DFT results

Calculations on barium gold germanide (Ba₂Au₃Ge₅) (space group #115) with a learned potential, Reuss's bound at 300 K, on a structure that the potential relaxed and DFT didn't yield a Reuss-averaged bulk modulus B_R at 300 K (ML potential) of 73.8 GPa.

Calculations on CaCdSn intermetallic (space group #189) with PET-OMAD, Reuss's bound at 300 K, on a structure that the potential relaxed and DFT didn't yield a Reuss-averaged bulk modulus B_R at 300 K (ML potential) of 55.9 GPa.

Calculations on K3AgMg4F12 (space group Im-3m) with a learned potential, Reuss's bound at 300 K, on a structure that the potential relaxed and DFT didn't yield a Reuss-averaged bulk modulus B_R at 300 K (ML potential) of 76.4 GPa.

Calculations on ScCu4P2 (space group P42/mnm) with a learned potential, Reuss's bound at 300 K, on a structure that the potential relaxed and DFT didn't yield a Reuss-averaged bulk modulus B_R at 300 K (ML potential) of 128.4 GPa.

Calculations on ZrTa intermetallic (space group #129) with PET-OMAD, Reuss's bound at 300 K (on a structure that the potential relaxed and DFT didn't) yield a Reuss-averaged bulk modulus B_R at 300 K (ML potential) of 104 GPa.

With a learned potential, Reuss's bound at 300 K, on a structure that the potential relaxed and DFT didn't, we obtain for LaRu₄Ir₄Ga₈ intermetallic (space group #139) a Reuss-averaged bulk modulus B_R at 300 K (ML potential) of 183.8 GPa.

Calculations on Pd₂Hg₂In intermetallic (space group #127) with PET-OMAD, Reuss's bound at 300 K (on a structure that the potential relaxed and DFT didn't) yield a Reuss-averaged bulk modulus B_R at 300 K (ML potential) of 109 GPa.

With a learned potential, Reuss's bound at 300 K, on a structure that the potential relaxed and DFT didn't, we obtain for YGeB (space group #109) a Reuss-averaged bulk modulus B_R at 300 K (ML potential) of 116.9 GPa.

With a learned potential, Reuss's bound at 300 K, on a structure that the potential relaxed and DFT didn't, we obtain for tantalum iridium silicide (TaIrSi) (space group #62) a Reuss-averaged bulk modulus B_R at 300 K (ML potential) of 265.2 GPa.

Calculations on RbZr2P3O12 (space group P213) with a learned potential, Reuss's bound at 300 K, on a structure that the potential relaxed and DFT didn't yield a Reuss-averaged bulk modulus B_R at 300 K (ML potential) of 94.5 GPa.

Calculations on ZrAuAl intermetallic (space group #216) with PET-OMAD, Reuss's bound at 300 K (on a structure that the potential relaxed and DFT didn't) yield a Reuss-averaged bulk modulus B_R at 300 K (ML potential) of 123 GPa.

With PET-MAD, Reuss's bound at 300 K, on a structure that the potential relaxed and DFT didn't, we obtain for Pa₂Rh₃Pd₃ intermetallic (space group #229) a Reuss-averaged bulk modulus B_R at 300 K (ML potential) of 201.2 GPa.

With a learned potential, Reuss's bound at 300 K, on a structure that the potential relaxed and DFT didn't, we obtain for lithium molybdenum fluoride (LiMoF₄) (space group #65) a Reuss-averaged bulk modulus B_R at 300 K (ML potential) of 52 GPa.

Calculations on LuPdBC (space group #129) with a learned potential, Reuss's bound at 300 K, on a structure that the potential relaxed and DFT didn't yield a Reuss-averaged bulk modulus B_R at 300 K (ML potential) of 164.8 GPa.

With a learned potential, Reuss's bound at 300 K, on a structure that the potential relaxed and DFT didn't, we obtain for PrNi2As2 (space group I4/mmm) a Reuss-averaged bulk modulus B_R at 300 K (ML potential) of 114.4 GPa.

Calculations on Mg2Pd5ZnB2 (space group P4/mbm) with a learned potential, Reuss's bound at 300 K, on a structure that the potential relaxed and DFT didn't yield a Reuss-averaged bulk modulus B_R at 300 K (ML potential) of 142.9 GPa.

With a learned potential, Reuss's bound at 300 K, on a structure that the potential relaxed and DFT didn't, we obtain for gamma-LiFeO2 (space group I41/amd) a Reuss-averaged bulk modulus B_R at 300 K (ML potential) of 123.2 GPa. As measured, LiFeO2 (disordered rock salt, Fm-3m) has a bulk modulus of 152.8 GPa (300 K, synchrotron powder XRD).

Calculations on SrCaSn intermetallic (space group #62) with a learned potential, Reuss's bound at 300 K, on a structure that the potential relaxed and DFT didn't yield a Reuss-averaged bulk modulus B_R at 300 K (ML potential) of 31.4 GPa.

Calculations on Nb₄SnB₂S (space group #187) with PET-OMat, Reuss's bound at 300 K (on a structure that the potential relaxed and DFT didn't) yield a Reuss-averaged bulk modulus B_R at 300 K (ML potential) of 156 GPa.

With a learned potential, Reuss's bound at 300 K, on a structure that the potential relaxed and DFT didn't, we obtain for cesium molybdenum arsenide (Cs₂Mo₃As₃) (space group #187) a Reuss-averaged bulk modulus B_R at 300 K (ML potential) of 35 GPa.

Calculations on potassium cadmium tin sulfide (K₂CdSnS₄) (space group #10) with PET-OMAD, Reuss's bound at 300 K (on a structure that the potential relaxed and DFT didn't) yield a Reuss-averaged bulk modulus B_R at 300 K (ML potential) of 41 GPa.

Calculations on magnesium cobalt molybdenum oxide (Mg₂CoMoO₆) (space group #146) with a learned potential, Reuss's bound at 300 K, on a structure that the potential relaxed and DFT didn't yield a Reuss-averaged bulk modulus B_R at 300 K (ML potential) of 128.2 GPa.

Calculations on lanthanum palladium germanide (LaPdGe) (space group #44) with a learned potential, Reuss's bound at 300 K, on a structure that the potential relaxed and DFT didn't yield a Reuss-averaged bulk modulus B_R at 300 K (ML potential) of 84.9 GPa.

With PET-OMat, Reuss's bound at 300 K (on a structure that the potential relaxed and DFT didn't), we obtain for CaNdAlO4 (space group I4mm) a Reuss-averaged bulk modulus B_R at 300 K (ML potential) of 152 GPa.

Calculations on sodium mercury antimonide (NaHgSb) (space group #186) with PET-OMAD, Reuss's bound at 300 K, on a structure that the potential relaxed and DFT didn't yield a Reuss-averaged bulk modulus B_R at 300 K (ML potential) of 36.8 GPa.

Calculations on La₄Rh₃ intermetallic (space group #220) with a learned potential, Reuss's bound at 300 K, on a structure that the potential relaxed and DFT didn't yield a Reuss-averaged bulk modulus B_R at 300 K (ML potential) of 67.1 GPa.

With PET-OMAD, Reuss's bound at 300 K (on a structure that the potential relaxed and DFT didn't), we obtain for ScZr₂Ga intermetallic (space group #123) a Reuss-averaged bulk modulus B_R at 300 K (ML potential) of 97 GPa.

Calculations on rock-salt MnO (space group #225) with a learned potential, Reuss's bound at 300 K, on a structure that the potential relaxed and DFT didn't yield a Reuss-averaged bulk modulus B_R at 300 K (ML potential) of 154.8 GPa. As measured, MnO (Fm-3m) has a bulk modulus of 149 GPa (300 K, adiabatic, isotropic average).

With a learned potential, Reuss's bound at 300 K, on a structure that the potential relaxed and DFT didn't, we obtain for Tm₂Cd₆Zn intermetallic (space group #12) a Reuss-averaged bulk modulus B_R at 300 K (ML potential) of 63 GPa.

With PET-OMat, Reuss's bound at 300 K (on a structure that the potential relaxed and DFT didn't), we obtain for YbCrN2 (space group R-3m) a Reuss-averaged bulk modulus B_R at 300 K (ML potential) of 204 GPa.

With a learned potential, Reuss's bound at 300 K, on a structure that the potential relaxed and DFT didn't, we obtain for zirconium nickel antimonide (Zr₃Ni₃Sb₄) (space group #220) a Reuss-averaged bulk modulus B_R at 300 K (ML potential) of 128.6 GPa.

Calculations on Yb₂InSn₂ intermetallic (space group #100) with a learned potential, Reuss's bound at 300 K, on a structure that the potential relaxed and DFT didn't yield a Reuss-averaged bulk modulus B_R at 300 K (ML potential) of 40 GPa.